First-principles data

tetragonal indium aluminum arsenide In6AlAs7 in No. 119, on the lattice of In6AlP7 | LDA | average electron effective mass: 0.04 m_e
tetragonal intermetallic CoPtAl2 in No. 123 | SevenNet-0 (machine-learned potential) | cell volume per atom: 13.1 A^3/atom
orthorhombic indium aluminum phosphide In4AlP5 in No. 44 | AM05 | calculated min. direct gap: 0.859 eV; vs experiment: Al0.2In0.8P (P63mc): band gap = 1.8 eV (nanostructure, 300 K, broad cathodoluminescence peak assigned to the shell)
ScBN2 in Cm, +2% biaxial strain in the (001) plane | CHGNet 0.3.0 (machine-learned potential) | cell volume per atom: 9.9 A^3/atom
orthorhombic InAl3P2As2 in No. 25, -1.6% uniaxial strain along [100] | GLLB-SC | hole effective mass (harmonic mean over directions): 0.313 m_e
cubic perovskite SrZrO3 | LDA | average electron effective mass: 0.46 m_e
orthorhombic intermetallic FeCoPtNi in No. 47, +0.8% biaxial strain in the (010) plane | PBEsol | maximum first-shell bond length around cobalt: 2.590 Å | lattice strain Δd/d0 of the (010) planes: -0.953 %
cubic magnesium zinc aluminum oxide MgZnAl4O8 in No. 216 | SevenNet-0+D3(BJ) (machine-learned potential) | softest optical mode frequency at q = 0 (negative if unstable): 192.3 1/cm
HfPtS2Se2 in P3m1 | rev-vdW-DF2 | softest optical mode frequency at q = 0 (negative if unstable): 26.65 1/cm
orthorhombic intermetallic Ag7In5 in No. 44, +0.8% uniaxial strain along [100] | PBEsol (remark: doubtful) | strain energy Es: 0.228 meV/atom
orthorhombic lead hafnium titanium oxide Pb3HfTi2O9 in No. 65, at 4 GPa | r2SCAN+rVV10 (remark: doubtful) | average electron effective mass: 0.76 m_e
monoclinic TaNb2AsO10 in No. 6, at 4 GPa | PBEsol (remark: doubtful: the gap is so narrow that the bands may be inverted) | average electron effective mass: 0.80 m_e
cubic Mg4Se3S in No. 221, +3.6% shear strain between [001] and [110] | GW (G₀W₀@PBE) | calculated VBM–CBM gap: 2.79 eV
trigonal zinc indium sulfide Zn3In2S6 in No. 156, +0.75% uniaxial strain along [1-100] | HSE06 | calculated min. direct gap: 0.840 eV; vs experiment: unstrained Zn3In2S6 (P3m1): band gap = 2.8 eV (optical absorption)
monoclinic Si6C5Ge in No. 8, -0.8% uniaxial strain along [001] | CHGNet 0.3.0 (machine-learned potential) | strain energy Es: 0.385 meV/atom | longitudinal stress in uniaxial tension (+) or compression (−): -1.218 GPa
cubic barium hafnium zirconium oxide Ba2HfZrO6 in No. 225 | HSE06@PBE | calculated VBM–CBM gap: 5.20 eV